DFT results

Tc₅Si₃ in No. 123 was studied in r²SCAN, where its shear modulus equals 138 GPa and its E-modulus equals 357 GPa.

KTlCdSe₃ in No. 9 was studied in HSE06, where its computed smallest direct band-gap energy E_g,dir equals 1.61 eV.

Within r2SCAN+D4, PNS in No. 19 is found to have a crystal density of 2.57 g cm⁻³ and a formation energy with respect to competing phases of 115 meV/atom.

Within HSE06, GdAgO₃ in No. 57 is found to have a computed smallest direct band-gap energy E_g,dir of 2.88 eV and a computed band gap with SOC of 2.86 eV.

Within r²SCAN, Na₇CN₂ in No. 12 is found to have a volume of 24.5 Å³/atom.

TlGeTaO₅ in No. 15 was studied in r²SCAN, where its formation enthalpy equals -2.17 eV atom⁻¹.

Within r²SCAN, Cs₂CuSbSe₄ in No. 70 is found to have a volume of 35.1 Å³/atom.

MgMnGe2O6 in R3 (temperature: 300) was studied in Boltzmann equation in r2SCAN+U (remark: without scattering by spins), where its average lattice thermal conductivity at 300 K from the Boltzmann transport equation with r2SCAN+U equals 12.07 W/m·K, its lattice thermal conductivity along the least conductive direction at 300 K (r2SCAN+U) equals 9.50 W/m·K and its lattice thermal conductivity anisotropy κ_max/κ_min at 300 K (r2SCAN+U, BTE) equals 1.41.

TiSnO4 in P-421m (gap: HSE06, wavelength: 193, period: 100, width: 30, height: 150) was studied in Meep, on r2SCAN with the gap of HSE06, where its polarization extinction ratio (PER) of the wire grid at 193 nm equals 24.5 dB and its wire-grid transmittance T at λ = 193 nm equals 31 %.

Within HSE06, Nd₃Au₃As₄ in No. 220 (remark: 4f levels left out) is found to have a computed band-gap energy of 1.23 eV.

Within HSE06, zircon-type YbVO₄ is found to have a computed smallest direct band-gap energy E_g,dir of 4.49 eV. Experimentally, it has an optical gap of 3.79 eV (at an unstated temperature, by optical absorption, on a single crystal).

Within r2SCAN+rVV10, the (100) surface of SiB4As3 in P-43m is found to have a surface energy per unit area of 1.90 J/m^2.

Ba₂SmMoO₆ in No. 12 was studied in r2SCAN+U, where its volume equals 15.4 Å³/atom. In experiments on Ba2SmMoO6 (I4/mmm), the volume is 15.25 Å³/atom (diffraction).

Within r²SCAN, a (141) slab of Nb₆Si₅ in No. 72 is found to have a surface energy per unit area of 2.20 J/m^2.

Within optB86b-vdW, Bi₂Te₃ in No. 12 is found to have a crystal density of 7.85 g cm⁻³, a formation energy with respect to competing phases of 61 meV/atom and a DOS(E_F) of 0.02 per eV per atom. In experiments on Bi2Te3 (tellurobismuthite, Bi2Te2S type, R-3m), the density is 7.862 g/cm³ (298 K, X-ray diffraction).

FeNiPt in No. 44 was studied in r²SCAN, where its site magnetic moment (max.) equals 3.24 Bohr magnetons, its spontaneous magnetization equals 1.26 T, its unsigned degree of spin polarisation at E_F equals 44 % and its min(E_non-FM) − E_FM equals 57 meV per magnetic atom.

Within AMSET (on r2SCAN's bands), SrAl₂O₄ in No. 4 is found to have an electron mobility in the photodiode of 21.7 cm²/Vs and a μ_h (photodiode) of 0.5 cm²/Vs.

Within AMSET without the carriers' screening of phonons (r2SCAN's bands fitted to HSE06's, with spin-orbit coupling), Sr₄Sb₂Se in No. 122 (temperature: 300, bands: hse06, carriers: electrons, doping: 19) is found to have an AMSET thermopower at n = 10¹⁹ cm⁻³ and T = 300 K of -184 μV K⁻¹, a peak n-type thermoelectric power factor S²σ at 300 K from AMSET of 2.0 μW/(cm K²), a maximum n-type power factor along the best axis at 300 K (AMSET) of 4.8 μW/(cm K²), an n-type power factor anisotropy at 300 K (AMSET, best-axis peak over worst-axis value at the same doping) of 7.7 and a peak n-type ZT at 300 K with an assumed lattice thermal conductivity of 0.06.

Within r²SCAN, the (031) surface of Cr9C7N2 in Amm2 (no spin) is found to have a surface energy per unit area of 3.72 J/m^2.

CuPtO₂ in No. 47 (temperature: 300, grain: 50) was studied in Boltzmann equation in PET-MAD, on a structure that the potential relaxed and DFT didn't, where its average lattice thermal conductivity at 300 K for a grain size of 50 nm (BTE, machine-learning potential) equals 15.92 W/m·K.

Within r²SCAN, Ni₄Be₅Si₂ in No. 164 is found to have a 300 K resistivity of 8-nm-wide square nanowires calculated with the r²SCAN functional of 18.8 uOhm cm.

TiNb2B in Cmcm was studied in r²SCAN, where its volume equals 14.4 Å³/atom.

inverse trirutile Cr₂WO₆ was studied in r2SCAN+U, where its crystal density equals 6.81 g cm⁻³ and its formation energy with respect to competing phases equals -19 meV/atom. Measurements on it find a density of 6680 kg/m³, or 6.68 g/cm³.

BaNiO₂ in No. 129 was studied in r2SCAN+U, where its formation enthalpy equals -2.02 eV atom⁻¹.